Calculated properties

We ran HSE06@PBE on orthorhombic Al2AsSb in Pmn2_1 and found that its calculated width of the largest electronic gap close to EF is 1.458 eV and its calculated HOMO-LUMO gap is 1.458 eV.
When neutral aluminum on the gallium site (Al_Ga) (site 5 of 5) in trigonal Al3Ga5N8 in P3m1 (calculated in a cell of 48 atoms) is calculated with DFT-PBE, the calculated width of the largest electronic gap close to EF is 2.307 eV and the calculated HOMO-LUMO gap is 2.307 eV.
We ran DFT (LDA) on germanium incorporated on the phosphorus sublattice (Ge_P) (site 1 of 2) in orthorhombic Al5P2As2Sb in Imm2 (1/6 substitution) and found that its calculated width of the largest electronic gap close to EF is 0.862 eV and its calculated HOMO-LUMO gap is 0.000 eV.
We ran DFT-r2SCAN on neutral molybdenum on the tungsten site (Mo_W) in a sheet of MoWS4 (calculated in a cell of 36 atoms) and found that its calculated width of the largest electronic gap close to EF is 1.721 eV and its calculated HOMO-LUMO gap is 1.721 eV.
We ran PW91 on 2H-MoS2 in P6_3/mmc and found that its calculated width of the largest electronic gap close to EF is 0.758 eV and its calculated HOMO-LUMO gap is 0.758 eV.
When monoclinic Al2Ga2InN5 in Cm is calculated with optB88-vdW, the calculated width of the largest electronic gap close to EF is 1.678 eV and the calculated HOMO-LUMO gap is 1.678 eV.
When GaP is calculated with DFT-PBE, the calculated width of the largest electronic gap close to EF is 1.671 eV and the calculated HOMO-LUMO gap is 1.671 eV. Experimentally, it has a band gap of 2.24 eV (sphalerite, 298 K).
When Pb substituting for Ga in ScIn2GaO6 in R3 (1 in 4) is calculated with DFT-PBE, the calculated width of the largest electronic gap close to EF is 1.178 eV and the calculated HOMO-LUMO gap is 0.000 eV.
We ran HSEsol on fluorine incorporated on the oxygen sublattice (F_O) (site 2 of 3) in triclinic AlMnO3 in P-1 (1/18 substitution) (remark: doubtful) and found that its calculated width of the largest electronic gap close to EF is 2.215 eV.
When trigonal Se in P3_121 (ε_biaxial = -0.8%, strain plane (0001)) is calculated with HSE06@PBE, the calculated width of the largest electronic gap close to EF is 0.712 eV and the calculated HOMO-LUMO gap is 0.712 eV. When unstrained Se (P3121) is measured, the band gap is 1.74 eV.
We ran DFT-r2SCAN on a neutral magnesium vacancy defect (Vac_Mg) in rhombohedral Pb3MgSe4 in R-3m (calculated in a cell of 32 atoms) and found that its calculated width of the largest electronic gap close to EF is 0.532 eV and its calculated HOMO-LUMO gap is 0.000 eV.
When a neutral S-on-W antisite in a sheet of WS2 (36-atom cell) is calculated with HSEsol, the calculated width of the largest electronic gap close to EF is 0.900 eV and the calculated HOMO-LUMO gap is 0.900 eV.
When rhombohedral Al2O3 in R3m is calculated with DFT-HSE06, the calculated width of the largest electronic gap close to EF is 6.043 eV and the calculated HOMO-LUMO gap is 6.043 eV. In the lab, Al2O3 (α, R-3c) shows a band gap of 8.8 eV (300 K).
We ran PBE+D3(BJ) on cubic Na3SbSe4 in I-43m and found that its calculated width of the largest electronic gap close to EF is 1.010 eV and its calculated HOMO-LUMO gap is 0.878 eV.
We ran PBE+D3(BJ) on skippenite (Bi2Se2Te) in R-3m and found that its calculated width of the largest electronic gap close to EF is 0.523 eV and its calculated HOMO-LUMO gap is 0.523 eV. In the lab, Bi2Se2Te (alloy, R-3m) shows a band gap of 0.25 eV (ARPES at 10-80 K).
We ran PBE0@PBE on trigonal ZnMgSe2 in P3m1 (ε_biaxial = -0.8%, strain plane (0001)) and found that its calculated width of the largest electronic gap close to EF is 3.534 eV and its calculated HOMO-LUMO gap is 3.534 eV.